Simulation summary

Task: estimate the r2SCAN result for NaSb (P2<sub>1</sub>/c).
Answer: V/N 29.7 A^3/atom
In the lab, it shows a volume of 29.80 Å³/atom (diffraction).

Task: estimate the r2SCAN result for SnSi4C (Imm2) (-1.2% biaxial strain in the (001) plane).
Answer: V/N 18.3 A^3/atom

Task: estimate the PBEsol result for CoFe<sub>2</sub>Ni<sub>5</sub> (Cmmm).
Answer: V/N 10.6 A^3/atom

Q: What does vdW-DF3-opt2 give for Y<sub>4</sub>SnBiS<sub>2</sub> (P2/m)?
A: The V/N is 25.3 A^3/atom.

Q: What does rev-vdW-DF2 give for Ge3Bi2Te6 (R-3m)?
A: The V/N is 30.5 A^3/atom.
Experimentally, Ge3Bi2Te6 (R3m) has a volume of 28.37 Å³/atom (diffraction).

Q: What does MACE-MPA-0 (machine-learned potential) give for ZrTaAu<sub>8</sub> (P4/m)?
A: The V/N is 17.9 A^3/atom.

Q: What does PET-OMAD-S (machine-learned potential) give for Ga<sub>4</sub>NPAs<sub>2</sub> (Pmm2)?
A: The V/N is 18.7 A^3/atom.

Task: estimate the WC result for Pd<sub>5</sub>AuBi (P4/mmm).
Answer: V/N 17.5 A^3/atom

Q: What does r2SCAN give for AuSbAs (P2<sub>1</sub>3) (under an applied pressure of 4 GPa)?
A: The V/N is 21.9 A^3/atom.

Q: What does PBEsol give for Ru<sub>2</sub>Ir<sub>9</sub>Co (P4/mmm) (+1% (100) biaxial strain)?
A: The V/N is 13.8 A^3/atom.

Task: estimate the PBEsol result for Cu4O3 (I41/amd) (-1.6% biaxial strain in the (110) plane) (remark: doubtful).
Answer: V/N 11.7 A^3/atom
In experiments on unstrained Cu4O3 (I41/amd), the volume is 12.09 Å³/atom (diffraction).

Task: estimate the r2SCAN result for BeCu<sub>2</sub>GeS<sub>4</sub> (Fmm2).
Answer: V/N 17.1 A^3/atom